DFT results

At the r2SCAN meta-GGA level, Mn2SiS4 olivine shows a ΔH_f of -0.98 eV per atom.
According to r2SCAN meta-GGA, Ta2CrB2 [P4/mbm] has a V/N of 11.3 Å³/atom.
According to r2SCAN meta-GGA, a Ti4MoCo(101) slab [Amm2] has a surface energy per unit area of 2.25 J/m^2.
At the r2SCAN meta-GGA level, cubic perovskite BaSnO3 shows a V/N of 14.1 Å³/atom. Measurements on it find a volume of 13.87 Å³/atom (diffraction).
At the r²SCAN+U level, Na4CrO5 [I4] shows a ΔH_f of -1.79 eV per atom.
According to r2SCAN meta-GGA, ScGa(BO3)2 [R-3] has a density of 4.16 g/cm^3, a decomposition energy (negative if stable) of 0 meV/atom and a cohesive energy of the solid of 6.44 eV per atom.
At the r²SCAN+rVV10 level, InGaAsP [R3m] shows a magnetic moment per atom of 0.00 μ_B/atom.
At the r2SCAN meta-GGA level, a Zn2Fe2OTe3(001) slab [P-4m2] shows a surface energy per unit area of 0.62 J/m^2.
At the r²SCAN+rVV10 level, Fr2K4Co2O5 [P42/mnm] shows a magnetic moment per atom of 0.00 μ_B/atom.
At the HSE06 hybrid DFT level, Mg2GeO4 [Fd-3m] shows a calculated smallest direct gap of 5.22 eV. In experiments on Mg2GeO4 (spinel, Fd-3m), the optical gap is 5.1 eV (film, spectroscopic ellipsometry).
According to r²SCAN+rVV10, paraelectric SbSI has a magnetic moment per atom of 0.00 μ_B/atom.
According to G0W0@HSE06 with spin-orbit coupling, SbSiTe3 [R-3] has an E_inv (G0W0, negative for inverted bands) of 0.87 eV and a classification margin from one-shot GW of 0.87 eV.